Compound  Symmetry  Method  Formation enthalpy [eV/atom]  measured
rock-salt CaSe  Fm-3m, no. 225  DFT-LDA  -2.1  formation enthalpy = -368.2 kJ/mol (B1, 298.15 K)
tetragonal FeTe  -  r2SCAN+rVV10, corrected for spin-orbit coupling  -0.1  -
antimonselite (Sb$_2$Se$_3$)  -  r2SCAN+rVV10  -0.3  formation enthalpy = -128 kJ/mol (at 298.15 K, by direct synthesis calorimetry)
Co1 Zr2  I4/mcm, no. 140  vdW-DF3-opt2  -0.3  formation enthalpy = -79.3 kJ/mol, or -0.274 eV per atom (by direct synthesis calorimetry)